DFT results

formula; symmetry; case; experiment; theory; remark; result
xenon dichloride; I4/mmm; -; -; rVV10; without LO-TO splitting; highest-frequency Γ mode without LO–TO splitting 437 cm-1
La2SnN2Se2; I4/mmm; -; -; PET-OMat-S+D3(BJ) (machine-learned potential); -; bulk elastic modulus 94 GPa
tetragonal dimolybdenum boride; I4/mcm; -; volume = 12.15 Å³/atom (diffraction); MACE-MPA-0 (machine-learned potential); -; cell volume per atom 12.0 Å3/atom
ScZr2As; Cmcm; -; -; r²SCAN; -; bulk elastic modulus 101 GPa
Cd2PbSeTe2; P3m1; -; -; PBEsol; -; m_e* 0.24 m_0
NpSbTe; P4/nmm; -; -; PET-OMat-S (machine-learned potential); -; ΔE_f -0.60 eV per atom
K2BaIrO4 (potassium barium iridium oxide); I-4m2; -2% biaxial strain in the (001) plane; -; PBEsol+SOC; -; magnetization M 0.00 μB/atom
InGaS3 (indium gallium sulfide); Cmc21; +2.4% biaxial strain in the (010) plane, other dimensions held; -; r2SCAN+D3(BJ); -; "reciprocal of the direction-averaged inverse hole effective mass 0.872 m_0; elastic strain energy 11.34 meV/atom; mean biaxial stress (tension positive) 3.358 GPa"
Y2ZrN3; P-3m1; -; -; PBEsol; -; cell volume per atom 13.3 Å3/atom
HoFe3B2 (holmium iron boride); P6/mmm; -; -; HISS; doubtful: a reported test of magnetic order or of stability may not show what is said of it; magnetization M 1.64 μB/atom
CdBeGeO4; I-4; -; -; DD-RSH-CAM; -; theoretical bandgap 5.92 eV
CoCl2; P-3m1; -; -; HSE06; -; magnetization M 1.00 μB/atom
C6H10Cl4N4Ni; P-1; -; -; rVV10; without LO-TO splitting; highest-frequency Γ mode without LO–TO splitting 3215 cm-1
palmierite-type barium orthovanadate; -; +2% biaxial strain in the (0001) plane; unstrained Ba3V2O8 (R-3m): volume = 15.79 Å³/atom (diffraction); PET-OMat-S (machine-learned potential); -; cell volume per atom 17.2 Å3/atom
Fe2PtNiSi4 (iron platinum nickel silicide); Amm2; -; -; PET-OMat-S (machine-learned potential); -; bulk elastic modulus 178 GPa
ZrHfGe2O8; Cm; -; -; PBEsol; -; ΔE_f -2.60 eV per atom
YPt7; Fm-3m; -; -; r²SCAN; -; ΔE_f -0.51 eV per atom
Hg3Mg2Se4Te; Imm2; -; -; MACE-MPA-0 (machine-learned potential); -; ΔE_f -0.58 eV per atom
MgCdZnSe3 (magnesium cadmium zinc selenide); Imm2; -; -; PBEsol; -; "reciprocal of the direction-averaged inverse hole effective mass 0.297 m_0; G_H 18.10 GPa; polycrystalline Young's modulus (Hill) 48.91 GPa; Voigt-Reuss-Hill Poisson ratio ν_VRH 0.351; speed of sound (longitudinal, polycrystalline) 4.070 km/s"
MoP2; Cmc21; at 3 GPa; MoP2 (orthorhombic Cmc21) at ambient pressure: band gap = 0 eV (metallic, no gap); rev-vdW-DF2; -; theoretical bandgap 0.00 eV
Sr2Ti2Sb2OF2; I4/mmm; -; -; r²SCAN; -; ΔE_f -2.48 eV per atom
CdPbSTe; R3m; +3% biaxial strain in the (0001) plane; -; MACE-MPA-0 (machine-learned potential); -; cell volume per atom 28.7 Å3/atom
Hf2Nb3CrN6; P3m1; -; -; r²SCAN; doubtful; cell volume per atom 10.7 Å3/atom
β-chromium phosphate; -; spins alternating (010) planes; -; WC; -; magnetization M 0.00 μB/atom